With GLLB-SC, we obtain for a sheet of MoO2Br2 [Cc] (1 layer) a computed smallest direct gap of 2.103 eV. With HSEsol, we obtain for a sheet of BN [P-6m2] (3 layers) a computed smallest direct gap of 5.914 eV. Measurements on BN (hexagonal (h-BN), P63/mmc) find a smallest direct gap of 6.45 eV (film, doped, 300 K, photocurrent excitation spectroscopy). With HSE06@PBE, we obtain for the (11-20) surface of MgZnSe2 [P3m1] (6.1 Å film) a computed smallest direct gap of 3.462 eV. Calculations on a 2D sheet of beta-Nb₃Br₈ (N = 2 layers) with DFT-PBE yield a computed smallest direct gap of 0.235 eV. Experimentally, bulk Nb3Br8 (layer-dimerized low-temperature phase, R-3m) has an optical gap of 0.37 eV (single crystal, FTIR transmission spectroscopy). With PBE0@PBE, we obtain for the β-Si₃N₄(0001) surface (7.3-Å-thick slab) a computed smallest direct gap of 3.954 eV. Experiment gives bulk Si3N4 (cubic spinel, Fd-3m) a band gap of 4.8 eV (powder, soft X-ray absorption and emission spectroscopy). With DFT-PBEsol, we obtain for a (010) film of HfSnO4 (about 7 Å thick ({100} on the underlying tetragonal axes), with Se for the outermost O) a computed smallest direct gap of 0.932 eV. With DFT (r2SCAN), we obtain for CdO [Fm-3m] (remark: doubtful: the gap is so narrow that the bands may be crossed or inverted) a computed smallest direct gap of 1.329 eV. Experimentally, CdO (Fm-3m) has a smallest direct gap of 2.35 eV (295 K). With PBE+D3(BJ), we obtain for a thin (100)-oriented layer of BaHCl (~9 Å thick) a computed smallest direct gap of 3.678 eV.